Calculated properties

We ran PBEsol on Pt2Al3 (space group P-3m1) and found that its lattice constant a is 4.213 Å, its unit-cell edge length c is 5.184 Å, its ρ is 9.815 g cm⁻³, its mean nearest-neighbour (NN) spacing is 2.516 Å and its shortest interatomic distance is 2.501 Å. Measurements on it find a = 4.207, c = 5.173 Å (Ni2Al3 type, powder XRD with LaB6 standard). Measurements on Pt2Al3 (phase not stated) find a density of 9.862 g/cm³ (phase stable below 1794 K, X-ray).
When Pd (space group Fm-3m) is calculated with PBE, the lattice constant a is 3.943 Å, the ρ is 11.53 g cm⁻³, the mean nearest-neighbour (NN) spacing is 2.788 Å and the mean separation ⟨d⟩ between palladium and its 12 closest neighbors is 2.788 Å. In the lab, it shows a = 3.88 Å and a density of 12.02 g/cm³ (at STP).